{"formula": "tetragonal LaPd2P2", "sg": "I4/mmm", "xc": "DFT-r2SCAN", "density of states within about 0.2 eV of the Fermi energy [states/eV per atom]": 0.290}
{"formula": "orthorhombic WZrSi2", "sg": "Pmc21", "case": "keeping the WTiSi2 lattice", "xc": "DFT-PBEsol", "density of states within about 0.2 eV of the Fermi energy [states/eV per atom]": 0.581}
{"formula": "hexagonal MnB2", "sg": "P6/mmm", "case": "biaxial ε∥ = -1.2%, (11-20) plane", "xc": "DFT-PBE", "remark": "not the ground state", "density of states within about 0.2 eV of the Fermi energy [states/eV per atom]": 0.308, "mean Fermi speed [10⁵ m/s]": 4.950, "electron spin polarization in an energy window around EF [%]": 0.50, "highest spin moment of any atom [μ_B]": 1.663, "ΔE vs. the undeformed cell [meV/atom]": 3.670, "mean in-plane stress (negative in compression) [GPa]": -6.892, "experiment": "unstrained MnB2 (P6/mmm): ordered moment 2.6 μB (for Mn, 77 K)"}
{"formula": "Ag2I3", "sg": "R-3c", "case": "at 4.5 GPa", "xc": "rSCAN", "density of states within about 0.2 eV of the Fermi energy [states/eV per atom]": 0.901}
{"formula": "AuMn", "sg": "Pm-3m", "case": "on the lattice of NiMn", "xc": "DFT-PBE", "density of states within about 0.2 eV of the Fermi energy [states/eV per atom]": 0.943, "mean Fermi speed [10⁵ m/s]": 3.868, "electron spin polarization in an energy window around EF [%]": -57.43, "highest spin moment of any atom [μ_B]": 3.044, "experiment": "unstrained AuMn (phase not stated): ordered moment 4.6 μB (for Mn, neutron diffraction)"}
{"formula": "trigonal Ta2VMoC2", "sg": "P3m1", "xc": "SCAN", "density of states within about 0.2 eV of the Fermi energy [states/eV per atom]": 0.417}
{"formula": "monoclinic MnMoGe2", "sg": "P21", "case": "biaxial ε∥ = -2%, (001) plane", "xc": "DFT (LDA)", "density of states within about 0.2 eV of the Fermi energy [states/eV per atom]": 0.745, "electron spin polarization in an energy window around EF [%]": 4.94, "highest spin moment of any atom [μ_B]": 2.104}
{"formula": "NbSnSe4", "case": "atomically thin sheet, keeping the NbSnS4 lattice", "xc": "WC", "density of states within about 0.2 eV of the Fermi energy [states/eV per atom]": 0.428}
{"formula": "trigonal HfW2N3", "sg": "P-3m1", "case": "keeping the HfNb2N3 lattice", "xc": "DFT-PBE", "density of states within about 0.2 eV of the Fermi energy [states/eV per atom]": 0.454}
{"formula": "rhombohedral Cd2SeTe", "sg": "R-3m", "case": "strained +3% in shear between [1-100] and [0001]", "xc": "PW91", "density of states within about 0.2 eV of the Fermi energy [states/eV per atom]": 0.303, "mean Fermi speed [10⁵ m/s]": 4.292}
{"formula": "orthorhombic Nb2MnSi6", "sg": "C222", "case": "+3% (001) biaxial strain, out-of-plane dimension fixed", "xc": "DFT-PBE", "density of states within about 0.2 eV of the Fermi energy [states/eV per atom]": 0.254, "electron spin polarization in an energy window around EF [%]": -44.73, "highest spin moment of any atom [μ_B]": 1.229, "ΔE vs. the undeformed cell [meV/atom]": 27.53, "mean in-plane stress (negative in compression) [GPa]": 10.01}
{"formula": "Ge2VSbTe5", "sg": "P3m1", "case": "-0.8% biaxial strain in the (0001) plane", "xc": "rev-vdW-DF2", "density of states within about 0.2 eV of the Fermi energy [states/eV per atom]": 0.446, "electron spin polarization in an energy window around EF [%]": 90.70, "highest spin moment of any atom [μ_B]": 2.093, "ΔE vs. the undeformed cell [meV/atom]": 0.989, "mean in-plane stress (negative in compression) [GPa]": -0.667}
{"formula": "LaAg", "sg": "Pm-3m", "xc": "DFT-PBEsol", "density of states within about 0.2 eV of the Fermi energy [states/eV per atom]": 1.066, "mean Fermi speed [10⁵ m/s]": 4.653, "isotropically averaged Drude plasma energy [eV]": 5.244, "(ρλ)_avg over directions [10⁻¹⁶ Ω m²]": 10.09}
{"formula": "tetragonal Ba2NbSnO6", "sg": "P4/mmm", "case": "under 15 GPa", "xc": "DFT-PBE", "density of states within about 0.2 eV of the Fermi energy [states/eV per atom]": 0.338}
{"formula": "tetragonal VAu4", "sg": "I4/m", "case": "biaxial ε∥ = +2.4%, (110) plane", "xc": "DFT-PBEsol", "density of states within about 0.2 eV of the Fermi energy [states/eV per atom]": 0.942, "electron spin polarization in an energy window around EF [%]": 69.27, "highest spin moment of any atom [μ_B]": 1.742, "ΔE vs. the undeformed cell [meV/atom]": 10.62, "mean in-plane stress (negative in compression) [GPa]": 4.126, "experiment": "unstrained VAu4 (I4/m): ordered moment 1 μB (for V, pulsed-field magnetization)"}
{"formula": "Bi3Cu3Sn2", "sg": "Pmm2", "xc": "DFT-PBEsol", "density of states within about 0.2 eV of the Fermi energy [states/eV per atom]": 0.400}
{"formula": "trigonal Ba2HfTiTe6", "sg": "P-3m1", "case": "under 3 GPa", "xc": "DFT-PBEsol", "density of states within about 0.2 eV of the Fermi energy [states/eV per atom]": 0.439}
{"formula": "hexagonal WIrO4", "sg": "P-6m2", "xc": "PBE+D3(BJ)", "density of states within about 0.2 eV of the Fermi energy [states/eV per atom]": 0.969}
{"formula": "tetragonal CuFeSe2", "sg": "P-42m", "xc": "DFT-PBEsol", "remark": "not the ground state", "density of states within about 0.2 eV of the Fermi energy [states/eV per atom]": 0.920, "electron spin polarization in an energy window around EF [%]": -16.81, "highest spin moment of any atom [μ_B]": 2.167, "structural energy difference relative to the R-3m form [meV/atom]": -46.88}
{"formula": "tetragonal Ta3W2C5", "sg": "I4/mmm", "xc": "DFT-r2SCAN", "density of states within about 0.2 eV of the Fermi energy [states/eV per atom]": 0.320}
{"formula": "tetragonal Ta4MoWCo2", "sg": "P4/mmm", "case": "biaxial ε∥ = +2.25%, (110) plane", "xc": "DFT-PBEsol", "density of states within about 0.2 eV of the Fermi energy [states/eV per atom]": 0.671, "electron spin polarization in an energy window around EF [%]": 42.56, "highest spin moment of any atom [μ_B]": 1.014}
{"formula": "monoclinic Zn2Sn2Se3Te3", "sg": "Cm", "xc": "RPBE+D3", "remark": "doubtful", "density of states within about 0.2 eV of the Fermi energy [states/eV per atom]": 0.352}
{"formula": "rhombohedral In5AsSb4", "sg": "R3m", "xc": "DFT-PBEsol", "remark": "doubtful", "density of states within about 0.2 eV of the Fermi energy [states/eV per atom]": 0.034}
{"formula": "trigonal GaBBi2", "sg": "P3m1", "case": "biaxial ε∥ = +0.8%, (0001) plane", "xc": "r2SCAN+rVV10", "density of states within about 0.2 eV of the Fermi energy [states/eV per atom]": 0.195}